1. HfSSe, sheet, +1.5% biaxial strain in its plane: PBE E_vac − E_CBM 4.9 eV
2. Sc₂GaN₃ in Cm, no. 8: PBE hole effective mass (harmonic mean over directions) 0.487 m0
3. Sr2MgWO6 in Fm-3m: PBE calculated bandgap 2.9 eV [lab value: Sr2MgWO6 (I4/m): optical gap = 3.6 eV (at room temperature, from the onset of optical absorption)]
4. Pb₂ZrTiO₆ in P4mm, no. 99, under biaxial strain of -0.5% in the (001) plane: PET-OMAD-S (machine-learned potential) mean atomic volume 13 Å³/atom
5. Al₂PAs in P3m1, no. 156: LDA K_0 82 GPa
6. Hg₃SSeTe in P3m1, no. 156: PBEsol calculated bandgap 0.0 eV
7. HfRu₂TiO₈ in P4mm, no. 99: WC (remark: doubtful: it includes the strain energy of another functional's geometry) formation energy from the elements -2.0 eV/atom
8. NaTi₂V₃O₈ in Cm, no. 8: PBE+U mean atomic volume 12 Å³/atom
9. AgMnMo₂O₈ in P2/c, no. 13: PBE+U max. atomic spin moment m_s 3.910 μ_B
10. Li₂AgAlN₂ in Pmn2₁, no. 31, 12 GPa: PBE0@PBE calculated bandgap 1.9 eV
11. BAs, sheet: HSE06@PBE ionization potential 5.1 eV
12. TaVS₅ in Pm, no. 6, 1 GPa: PBE (remark: doubtful) max. atomic spin moment m_s 0.244 μ_B